DFT results

DFT (r2SCAN) predicts that the (010) surface of orthorhombic Ag<sub>2</sub>Au<sub>6</sub>Ge (Cmmm, no. 65) (21.1 Å thin film) has a mean nearest-neighbour distance of 2.747 Å, a film thickness measured between the outermost atomic centers of 19.13 Å and a shortest interatomic distance d<sub>min</sub> of 2.691 Å.
EV93 gives a (101)-oriented slab of CaBaAsF (about 8 Å thick, orientation given in the ordered crystal's axes, with cadmium in place of the outermost calcium) an ionization potential (IP) of 3.67 eV.
DFT (LDA) predicts that monoclinic Bi<sub>4</sub>SrBaO<sub>8</sub> (Cm, no. 8) (remark: doubtful) has a hole eff. mass (directional harmonic avg.) of 2.304 mₑ.
hybrid DFT (HSE06) gives Ba2RhAuN (P4/mmm) a cell volume per atom of 24.9 A^3/atom.
PBEsol+DMFT gives orthorhombic Ga<sub>3</sub>Fe<sub>5</sub> (Cmmm, no. 65) a largest local d moment surviving at long times in the paramagnet of 1.883 μ_B and a maximum equal-time d-shell moment of 2.384 μ_B.
DFT (LDA) predicts that Au3SnBi3 (R-3) (remark: doubtful: it includes the strain energy of another functional's geometry) has a ΔE<sub>f</sub> of -0.01 eV/atom.
WC gives bcc sodium a Poisson's ratio ν<sub>H</sub> in the Hill approximation of 0.317. Experiment gives it a Poisson's ratio of 0.361 (Voigt-Reuss-Hill average of measured elastic constants).
DFT-PBEsol gives silver incorporated on the copper sublattice (site 1 of 3) in orthorhombic Cu<sub>5</sub>Pd (Cmmm, no. 65) (1/30 substitution) a density of states within about 0.4 eV of the Fermi energy of 0.313 states/eV per atom.
DFT (LDA) predicts that the (110) surface of monoclinic Ni<sub>4</sub>PdFe (C2/m, no. 12) (12.8 Å thin film) has a density of states within about 0.2 eV of the Fermi energy of 1.165 states/eV per atom, a spin polarization near the Fermi level of -68.44 % and a maximum spin magnetic moment on a single atom of 2.938 μ_B.
DFT-PBEsol gives the (010) surface of orthorhombic Cd<sub>3</sub>Mg<sub>2</sub>S<sub>4</sub>Se (Imm2, no. 44) (8.2 Å thin film) an ionization potential (IP) of 5.89 eV.
N12 gives monoclinic In<sub>5</sub>CsS<sub>8</sub> (C2/m, no. 12) a calculated widest DOS gap near the Fermi level E<sub>F</sub> of 1.479 eV and a calculated HOMO-LUMO energy gap ΔE<sub>HL</sub> of 1.479 eV.
WC predicts that mercury incorporated on the aluminum sublattice (next to 6 Ni) in trigonal AlCuNiZr (P-3m1, no. 164) (1/8 substitution) (remark: doubtful: it includes the strain energy of another functional's geometry) has a substitution energy of 1.17 eV.